Calculated properties

## rhombohedral Fr4ZnP2 (space group R-3m)
HSE06 results
energy of formation: -0.34 eV per atom

## Mg2CdZnO4 (space group P3m1), -1.2% biaxial strain in the (0001) plane
optPBE-vdW results
hole mass (harmonic mean over directions): 1.025 m_e
energy relative to the unstrained cell: 2.090 meV/atom
mean in-plane stress, positive in tension: -1.989 GPa

## tetragonal Co2Pt3Ni2 (space group I4mm)
EAM (force field) results
remark: without LO-TO splitting
top optical phonon: 285 cm⁻¹

## tetragonal HfMn2Ni9 (space group I4/mmm), I4/mmm configuration, 67% heteroatomic pairs
PET-OMat-S (machine-learned potential) results
volume: 11.8 Å³ per atom

## monoclinic lutetium hafnate (space group C2/m)
LAK results
hole mass (harmonic mean over directions): 1.730 m_e

## orthorhombic vanadium(II) sulfide (space group Pnma), +1.6% uniaxial deformation along [100]
r2SCAN results
volume: 13.6 Å³ per atom
measured: unstrained VS (Pnma): volume = 14.11 Å³/atom (diffraction)

## Hf2IrSi2 (space group P4/mbm)
r2SCAN results
density of states within about 0.2 eV of the Fermi level: 0.376 states/eV per atom

## TiSnS2Se2 (space group Cm), -2.4% uniaxial strain along [010], other dimensions held
rVV10 results
calculated band gap: 0.00 eV

## orthorhombic Cu2MnTiS4 (space group Fmm2)
r2SCAN results
energy of formation: -0.97 eV per atom

## trigonal Sc6AsN5 (space group P31m)
LDA results
remark: doubtful: it relaxed to a cell whose proportions differ from the given one's by over 8%
calculated band gap: 1.66 eV

## Zr8In4GaSn3 (space group I4/mmm)
PBEsol results
volume: 21.0 Å³ per atom

## cubic YWF6 (space group Fm-3m), (001)-plane biaxial strain: +0.5%
PBEsol results
density of states within about 0.2 eV of the Fermi level: 1.596 states/eV per atom
energy relative to the unstrained cell: 0.516 meV/atom
mean in-plane stress, positive in tension: 1.267 GPa